First-principles data

Compound & Symmetry & System & Method & Remark & Result & measured \\
\hline
monoclinic Hf1 O8 Si2 Ti1 & Pm & substitutional Zr on the Hf site (ZrHf), 1 of 4 replaced & r2SCAN & - & calculated widest gap in the density of states around E_F 2.291 eV; calculated energy separation between the highest filled and lowest empty states 2.291 eV & - \\
orthorhombic RaPdO₂ (radium palladium oxide) & Cmcm & neutral O vacancy (VO), 32 atoms per supercell & optPBE-vdW & - & calculated widest gap in the density of states around E_F 0.261 eV; calculated energy separation between the highest filled and lowest empty states 0.067 eV & - \\
Cd3ZnS3Se & Amm2 & Mn substituting for Zn, 1 in 4 & PBEsol & - & calculated widest gap in the density of states around E_F 0.735 eV; calculated energy separation between the highest filled and lowest empty states 0.735 eV & - \\
4H-GeC & P63mc & neutral Cu interstitial, 32-atom cell & HSE06 & - & calculated widest gap in the density of states around E_F 2.714 eV; calculated energy separation between the highest filled and lowest empty states 0.000 eV & - \\
orthorhombic K₇TaAs₄ (potassium tantalum arsenide) & Pmn2₁ & neutral Kr interstitial (Krᵢ), 24 atoms per supercell & HSE12 & - & calculated widest gap in the density of states around E_F 2.142 eV; calculated energy separation between the highest filled and lowest empty states 2.142 eV & undoped K7TaAs4 (Pmn21): band gap = 1.8 eV \\
tetragonal Bi1 I2 O2 Y1 & P4mm & neutral I vacancy (VI) (next to 1 Bi, 8 I, 4 O and 4 Y), 24 atoms per supercell & HSE06+D3(BJ) & - & calculated widest gap in the density of states around E_F 2.265 eV; calculated energy separation between the highest filled and lowest empty states 0.000 eV & - \\
MgCd3Zn2O6 & Pm & - & HSE06 & - & calculated widest gap in the density of states around E_F 1.650 eV; calculated energy separation between the highest filled and lowest empty states 1.650 eV & - \\
pyrite-type zinc dioxide & - & substitutional Mg on the Zn site (MgZn), 1 of 16 replaced & DD-r²SCANH & - & calculated widest gap in the density of states around E_F 5.945 eV; calculated energy separation between the highest filled and lowest empty states 5.945 eV & ZnO2 (Pa-3): band gap = 4.6 eV (nanostructure, optical absorption) \\
HgZnSTe & P63mc & I substituting for Te, 1 in 8 & HSE06 & - & calculated widest gap in the density of states around E_F 0.415 eV; calculated energy separation between the highest filled and lowest empty states 0.000 eV & - \\
triclinic HgTl₄S₂ (mercury thallium sulfide) & P-1 & - & HSE06 & - & calculated widest gap in the density of states around E_F 1.017 eV; calculated energy separation between the highest filled and lowest empty states 1.017 eV & - \\
Mg2SiO4 & Cmc21 & Lu substituting for Mg (4-fold site), 1 in 12 & TASK & - & calculated widest gap in the density of states around E_F 6.785 eV; calculated energy separation between the highest filled and lowest empty states 0.000 eV & undoped Mg2SiO4 (forsterite, Pnma): band gap = 8.4 eV (single crystal) \\
2H delafossite YCuO₂ & - & substitutional Ni on the Cu site (NiCu), 1 of 8 replaced & r²SCAN0 & doubtful & calculated widest gap in the density of states around E_F 3.260 eV & undoped YCuO2 (phase not stated): optical gap = 3.5 eV \\